DFT results

At the LDA (VWN) level, the HfZrN₂ (110) surface (space group P4/mmm, #123) (6.9-Å-thick slab) shows a theoretical band gap of 0.00 eV. At the PBE+D3(BJ) level, zinc-blende AlP (space group F-43m) shows a theoretical band gap of 1.59 eV. In experiments on it, the band gap is 2.5 eV (4 K, excitonic edge of the indirect gap). At the PBE0@PBE level, the Pb₃S₂Se (110) surface (space group I4/mmm, #139) (6.0-Å-thick slab) shows a theoretical band gap of 2.63 eV. According to HSE06@PBE, the GaAlSb₂ (010) surface (space group Cm, #8) (8.8-Å-thick slab) has a theoretical band gap of 1.26 eV. At the DFT (PBE) level, the (110) surface of chalcopyrite CuInSe2 (space group I-42d) (6.1 Å film) shows a theoretical band gap of 0.70 eV. Experimentally, bulk CuInSe2 (chalcopyrite, I-42d) has a band gap of 0.98 eV. According to HSE06@PBE, Zn₂Cd₂S₂SeTe (space group Pm, #6) has a theoretical band gap of 0.95 eV. According to DFT (PBEsol), NbVC (space group P2₁/m, #11) has a theoretical band gap of 0.00 eV. At the DFT (PBEsol) level, BiGaO₃ (space group C2/m, #12) shows a theoretical band gap of 1.65 eV. At the DFT (PBEsol) level, RuCoSi₄ (space group C2/m, #12) shows a theoretical band gap of 0.00 eV. According to r2SCAN meta-GGA, B2 MgSc (space group Pm-3m) has a theoretical band gap of 0.00 eV. At the DFT-LDA level, Nb₃VO₈ (space group C222, #21) shows a theoretical band gap of 0.00 eV. According to HSEsol, Yb₄Se₃S (space group Pm-3m, #221) has a theoretical band gap of 0.79 eV.